With PET-MAD-S 1.6+D3(BJ) (machine-learned potential), we obtain for Ga3AlN4 (space group P-43m) a cell volume per atom of 11 Å^3/atom.

With GFN1-xTB (tight binding), we obtain for WMo3S4Se4 (space group Pm) (+1% equibiaxial strain in (001)) (remark: doubtful: it relaxed to a cell whose proportions differ from the given one's by over 8%) a cell volume per atom of 19 Å^3/atom.

Calculations on SrCaHfPbO6 (space group F-43m) with SevenNet-l3i5 (machine-learned potential) yield a cell volume per atom of 15 Å^3/atom.

With SevenNet-l3i5 (machine-learned potential), we obtain for SrPd2PAs (space group P4mm) a cell volume per atom of 19 Å^3/atom.

Calculations on LiSbBr4 (space group P2/m) (P = 1 GPa) with PET-OMAD-S (machine-learned potential) yield a cell volume per atom of 28 Å^3/atom.

With vdW-DF-C09, we obtain for Cu3CoNi2P3 (space group Amm2) (-1% biaxial strain in the (010) plane) a cell volume per atom of 12 Å^3/atom.

With PET-OMat-S (machine-learned potential), we obtain for TaW (space group I41/amd) a cell volume per atom of 17 Å^3/atom.

Calculations on TaNb2CN2 (space group Immm) (+3% equibiaxial strain in (001)) with MACE-MPA-0 (machine-learned potential) yield a cell volume per atom of 11 Å^3/atom.

Calculations on Be3CdO4 (space group I-42m) with PBEsol+U yield a cell volume per atom of 9 Å^3/atom.

Experiment gives TaSi2 (P6422) a volume of 14.47 Å³/atom (diffraction). Calculations on TaSi2 (space group Cmcm) with MACE-MPA-0 (machine-learned potential) yield a cell volume per atom of 15 Å^3/atom.

In experiments on LiAlO2 (P41212), the volume is 10.52 Å³/atom (diffraction). Calculations on LiAlO2 (space group P41212) with SevenNet-0+D3(BJ) (machine-learned potential) yield a cell volume per atom of 10 Å^3/atom.

Calculations on Cr3GaO (space group Pm-3m) (P = 15 GPa) with DFT (PBEsol) yield a cell volume per atom of 10 Å^3/atom.

Calculations on Pb2GeGa5 (space group P3m1) with DFT (r2SCAN) yield a cell volume per atom of 25 Å^3/atom.

Calculations on InGa2N3 (space group I-4m2) with DFT (PBE) yield a cell volume per atom of 13 Å^3/atom.

With DFT (PBE), we obtain for Bi2SbS3 (space group P-3m1) (at 0.5 GPa) a cell volume per atom of 25 Å^3/atom.

With LAK, we obtain for HfTi6C7 (space group R-3m) a cell volume per atom of 11 Å^3/atom.

With DFT (PBEsol), we obtain for Sr2HfTiO6 (space group P4/mmm) (+3% biaxial strain in the (110) plane) a cell volume per atom of 13 Å^3/atom.

Experiment gives Cd (P63/mmc) a volume of 21.59 Å³/atom (diffraction). With DFT (PBE), we obtain for hcp Cd (space group P63/mmc) a cell volume per atom of 23 Å^3/atom.

Calculations on Hg5SeTe4 (space group Cm) (+0.5% equibiaxial strain in (001)) with DFT (PBEsol) yield a cell volume per atom of 34 Å^3/atom.

When SiO2 (P41212) is measured, the volume is 14.11 Å³/atom (10 K, diffraction). Calculations on α-cristobalite SiO2 (space group P41212) with non-SCC DFTB (tight binding) yield a cell volume per atom of 14 Å^3/atom.

With PET-OMat-S (machine-learned potential), we obtain for Ta7TiC8 (space group Pmmm) a cell volume per atom of 11 Å^3/atom.

With DFT (PBE), we obtain for Sn2GeSiO8 (space group Pmmm) (-1% equibiaxial strain in (100)) a cell volume per atom of 11 Å^3/atom.

Calculations on Ta2AgCu3 (space group P3m1) with DFT (r2SCAN) yield a cell volume per atom of 15 Å^3/atom.

Calculations on MgNb3 (space group Pm-3n) (-1% equibiaxial strain in (001)) with DFT (PBEsol) yield a cell volume per atom of 18 Å^3/atom.

With SevenNet-l3i5 (machine-learned potential), we obtain for Hf3TiO8 (space group P-4m2) a cell volume per atom of 11 Å^3/atom.

When SiC (24-layer polytype, R3m) is measured, the volume is 10.37 Å³/atom (diffraction). Calculations on SiC (space group P63/mmc) with GFN1-xTB (tight binding) yield a cell volume per atom of 15 Å^3/atom.

Experimentally, unstrained ZnS (F-43m) has a volume of 20.51 Å³/atom (diffraction). Calculations on sphalerite (ZnS) (-1.2% equibiaxial strain in (001)) with Stillinger-Weber (force field) yield a cell volume per atom of 20 Å^3/atom.

Calculations on MgCo3O4 (space group P2/m) with PET-OMat-S (machine-learned potential) (remark: doubtful) yield a cell volume per atom of 10 Å^3/atom.

With DFT (PBEsol), we obtain for NdNiPdAl3 (space group P63/mmc) a cell volume per atom of 17 Å^3/atom.

With DFT (PBEsol), we obtain for PbSnO2S (space group P4/mmm) a cell volume per atom of 17 Å^3/atom.

In experiments on ZnO (P63mc), the volume is 11.80 Å³/atom (diffraction). Calculations on rock salt ZnO (space group Fm-3m) with BLYP yield a cell volume per atom of 10 Å^3/atom.

With PET-OMat-S (machine-learned potential), we obtain for Pb2SnTiO6 (space group R3m) (-0.8% uniaxial strain along [0001]) a cell volume per atom of 13 Å^3/atom.